Formula, Space group, Case, Theory, Remark, Result, measured
Pb4SiGe5, No. 8, -, PET-OMat-S (machine-learned potential), -, shear modulus (Hill average) 19.11 GPa; Young's modulus (Hill average) 49.46 GPa; Poisson's ratio (Hill average) 0.294; longitudinal speed of sound in a polycrystal 3.131 km/s; transverse speed of sound in a polycrystal 1.691 km/s; elastic Debye temperature 180.2 K, -
C54 TiGe2, Fddd, "+1% biaxial strain in the (001) plane, other dimensions held", r²SCAN, -, "density of states within about 0.2 eV of the Fermi level 0.337 states/eV per atom; energy relative to the unstrained cell 2.432 meV/atom; mean in-plane stress, positive in tension 2.454 GPa", -
antiperovskite Mn3PtN, No. 221, -, HSE06, not the ground state, density of states within about 0.2 eV of the Fermi level 0.497 states/eV per atom; spin polarisation near the Fermi level -74.41 %; largest spin moment on one atom 3.761 μB, -
CuSn2As3, No. 9, -, r²SCAN, -, lowest optical phonon at the zone centre (negative if imaginary) 47.16 cm⁻¹, -
Rb2TeO2F4, No. 87, -, r2SCAN+D3(BJ), -, lowest optical phonon at the zone centre (negative if imaginary) 44.56 cm⁻¹; mean electronic relative permittivity 2.162; long-wavelength refractive index (mean over directions) 1.470; birefringence (extraordinary less ordinary index) 0.043, -
CsO4Br, I41/amd, -, r²SCAN, -, volume 20.2 Å³ per atom, volume = 20.42 Å³/atom (diffraction)
ramsdellite TiO2, -, -, r2SCAN+D3(BJ), -, mean electronic relative permittivity 5.729; long-wavelength refractive index (mean over directions) 2.393, "TiO2 (phase not stated): refractive index = 2.9 (at 488 nm, 298 K); TiO2 (rutile, P42/mnm): electronic permittivity = 7.37 (weighted mean over directions)"
CaMnRhP2, No. 119, -, r²SCAN, -, density of states within about 0.2 eV of the Fermi level 0.370 states/eV per atom, -